DFT results

When SnGeC2 (R3m) is calculated with PBE, the elastic stiffness constant C<sub>44</sub> is 92.92 GPa.

We ran PBEsol on S substituting for C in Hf4CN3 (Pm-3m) (1 in 4) and found that its electronic DOS in a window of about ±0.4 eV centered on the Fermi energy is 0.296 states/eV per atom.

When a neutral Se vacancy in a sheet of HfSSe (36-atom cell) is calculated with SCAN, the vacuum work function is 4.83 eV.

When Mn substituting for V in VWN2 (Imm2) (1 in 8) is calculated with PBEsol, the electronic DOS in a window of about ±0.4 eV centered on the Fermi energy is 0.437 states/eV per atom, the near-E<sub>F</sub> spin polarization is 2.35 %, the total spin moment m<sub>s</sub> of the cell is 3.636 μB and the maximum local spin moment is 2.766 μB.

When a sheet of HfTaSn2S8 (P2/m) (2 layers) is calculated with PBE+D3(BJ), the vacuum work function is 5.73 eV.

We ran LDA+SOC on a slab model of the (100) surface of BaZn<sub>2</sub>Sn<sub>2</sub> (ca. 7 Å thick) and found that its vacuum work function is 4.06 eV.

When neutral Vac<sub>C</sub> (next to 3 Hf and 3 Ta) in monoclinic Hf<sub>2</sub>Ta<sub>3</sub>C<sub>5</sub> (C2/m) (30-atom cell, chemical potentials of the pure elements) is calculated with optB86b-vdW (remark: doubtful: it includes the strain energy of another functional's geometry), the formation enthalpy is 1.09 eV.

We ran LDA on the (110) face of orthorhombic ordered Ge<sub>0.5</sub>Si<sub>0.5</sub>O<sub>2</sub> (C222<sub>1</sub>) (5.0 Å thick film) (remark: doubtful: it includes the strain energy of another functional's geometry) and found that its specific surface energy is 0.71 J/m^2.

When neutral Vac<sub>Ag</sub> in tetragonal BaAg<sub>2</sub>O<sub>2</sub> (I4<sub>1</sub>/amd) (30-atom cell, chemical potentials of the pure elements) is calculated with r²SCAN, the formation enthalpy is 1.38 eV.

When cubic Cs<sub>3</sub>TeH (Pm-3m) is calculated with PBEsol, the lattice constant a is 5.774 Å, the volumetric mass density is 4.550 g/cm3, the nearest-neighbor distance averaged over all atoms is 3.126 Å and the Cs–neighbour distance averaged over the 2 closest atoms is 2.887 Å.

When a slab model of the (010) surface of indium(I) iodide (InI) (ca. 12 Å thick) is calculated with HSE06@PBE, the electron affinity (EA) is 2.99 eV.

When Ge<sub>In</sub> (site 2 of 2) in trigonal InGa<sub>2</sub>N<sub>3</sub> (P3m1) (sublattice concentration 1/6) is calculated with PBEsol, the lattice constant a is 3.277 Å, the c-axis lattice parameter is 16.16 Å, the average bond length at the dopant site (4 nearest neighbors) is 1.884 Å and the volume change per atom is -1.339 %.

We ran WC on rhombohedral ordered Zr<sub>0.5</sub>Ti<sub>0.5</sub>N (R-3m) and found that its electronic DOS in a window of about ±0.4 eV centered on the Fermi energy is 0.387 states/eV per atom.

When orthorhombic Cu<sub>3</sub>TaSe<sub>2</sub>S<sub>2</sub> (Cmm2) is calculated with r²SCAN, the S–neighbour distance averaged over the 4 closest atoms is 2.328 Å.

When the (100) face of monoclinic ordered Sc<sub>0.6</sub>In<sub>0.4</sub>N (C2/m) (9.3 Å thick film) is calculated with LDA, the valence band maximum below the vacuum level is 3.78 eV.

When the (11-20) face of rhombohedral Al<sub>2</sub>CTe (R3m) (7.3 Å thick film) is calculated with HSE06@PBE, the valence band maximum below the vacuum level is 5.15 eV.

When a freestanding sheet of monoclinic indium monoselenide (layer count 2) is calculated with PBE+D3(BJ), the electron affinity (EA) is 3.99 eV. In the lab, InSe (layered, R3m) shows an electron affinity of 4.45 eV (few layers).

We ran r²SCAN on neutral Vac<sub>Ge</sub> in cubic ordered Si<sub>0.875</sub>Ge<sub>0.125</sub> (P-43m) (32-atom cell, Si-rich growth conditions) (remark: doubtful: it includes the strain energy of another functional's geometry) and found that its formation enthalpy is 4.27 eV.

When a freestanding sheet of 1T-titanium diselenide (layer count 5) is calculated with r²SCAN+D3(BJ), the calculated energy band gap is 0.00 eV. In the lab, TiSe2 (single layer, (1x1) normal phase, P-3m1) shows a band gap of 0.1 eV (monolayer, film, 300 K, ARPES).

We ran PBE on trigonal Na<sub>2</sub>PtC<sub>2</sub> (P-3m1) and found that its calculated minimum direct band gap is 0.413 eV.

When the (010) face of orthorhombic CuBiTeSe (Pmc2<sub>1</sub>) (8.7 Å thick film) is calculated with PBE+D3, the valence band maximum below the vacuum level is 4.64 eV.

When Pt<sub>Au</sub> in cubic Laves phase NaAu<sub>2</sub> (Pt doping level: 6.25%) is calculated with LDA (remark: doubtful), the electronic DOS in a window of about ±0.4 eV centered on the Fermi energy is 0.270 states/eV per atom.

We ran PET-OMat-S+D3(BJ) (machine-learned potential) on cubic ordered SrSe<sub>0.25</sub>S<sub>0.75</sub> (Pm-3m) and found that its K<sub>0</sub> is 51 GPa.

When cuprostibite (dicopper antimonide) is calculated with PET-OMat-S (machine-learned potential), the volume is 16.5 A^3/atom. In the lab, Cu2Sb (P4/nmm) shows a volume of 16.28 Å³/atom (diffraction).

When trigonal ordered Mg<sub>0.25</sub>Zn<sub>0.75</sub>I<sub>2</sub> (P-3m1) is calculated with LDA, the heat of formation is -1.21 eV per atom.

We ran PBEsol on Ag<sub>Au</sub> in A15 Zr<sub>3</sub>Au (sublattice concentration 1/8) and found that its lattice constant a is 5.453 Å, its average bond length at the dopant site (12 nearest neighbors) is 3.063 Å and its volume change per atom is 0.229 %.

We ran PBEsol on a neutral N vacancy in HfNbCN (P-6m2) (32-atom cell) and found that its average outward relaxation of the first-neighbor shell around the defect is 0.016 Å and its largest atomic shift in the host crystal is 0.074 Å.

When the (11-20) face of trigonal Al<sub>3</sub>PAs<sub>2</sub> (P3m1) (8.0 Å thick film) is calculated with PBE+D3(BJ) (remark: doubtful: it includes the strain energy of another functional's geometry), the specific surface energy is 0.98 J/m^2.

When Hf2Zr2TiN5 (R-3m) is calculated with PBE (remark: doubtful: it includes the strain energy of another functional's geometry), the heat of formation is -1.81 eV per atom.

When a slab model of the (110) surface of AuInSn (ca. 9 Å thick, outermost indium exchanged for bismuth) is calculated with PBE, the calculated energy band gap is 0.00 eV.

We ran WC on the (010) surface of Mo3WSi8 (Immm) (7.9 Å film) and found that its vacuum work function is 4.57 eV.

We ran r²SCAN on In<sub>Sn</sub> (site 1 of 5) in orthorhombic ordered Sn<sub>0.5</sub>Ge<sub>0.5</sub> (Imm2) (In doping level: 20%) and found that its lattice constant a is 4.191 Å, its unit-cell parameter b is 4.328 Å, its c-axis lattice parameter is 31.68 Å, its average bond length at the dopant site (4 nearest neighbors) is 2.750 Å and its volume change per atom is -0.507 %.